{"formula": "ordered Ga0.5Al0.5P0.5Sb0.5", "sg": "#25", "xc": "PET-OMat-S+D3(BJ) (machine-learned potential)", "bulk modulus [GPa]": 65}
{"formula": "AlSbFe2O6", "sg": "R3", "xc": "PET-OMat-S (machine-learned potential)", "bulk modulus [GPa]": 172}
{"formula": "TaSi", "sg": "Cmmm", "xc": "GGA-PBEsol", "bulk modulus [GPa]": 193}
{"formula": "SnSi5C6", "sg": "#156", "xc": "PET-MAD-S 1.6 (machine-learned potential)", "bulk modulus [GPa]": 197}
{"formula": "rock-salt ZrN", "sg": "Fm-3m", "xc": "MACE-MPA-0 (machine-learned potential)", "bulk modulus [GPa]": 250, "experiment": "bulk modulus 248 GPa"}
{"formula": "K10N3I", "sg": "P-6m2", "xc": "PW91", "bulk modulus [GPa]": 14}
{"formula": "SnSi2", "sg": "#119", "xc": "GFN1-xTB (tight binding)", "bulk modulus [GPa]": 74}
{"formula": "CoCdZn2O4", "sg": "#6", "xc": "MACE-MPA-0 (machine-learned potential)", "bulk modulus [GPa]": 115}
{"formula": "SrHfCl2", "sg": "#164", "xc": "PET-MAD-S 1.6 (machine-learned potential)", "bulk modulus [GPa]": 45}
{"formula": "Cd3SeTe2", "sg": "P3m1", "xc": "GGA-PBE", "bulk modulus [GPa]": 38}
{"formula": "marcasite-type FeSe2", "sg": "#58", "xc": "GGA-PBE", "bulk modulus [GPa]": 125, "experiment": "bulk modulus 114.1 GPa (marcasite type (ferroselite), single crystal, 298 K, third-order Birch-Murnaghan fit, pressure derivative fixed at 4.6, X-ray diffraction under pressure)"}
{"formula": "Na2PbSn", "sg": "P63/mmc", "xc": "PET-OMat-S (machine-learned potential)", "bulk modulus [GPa]": 23}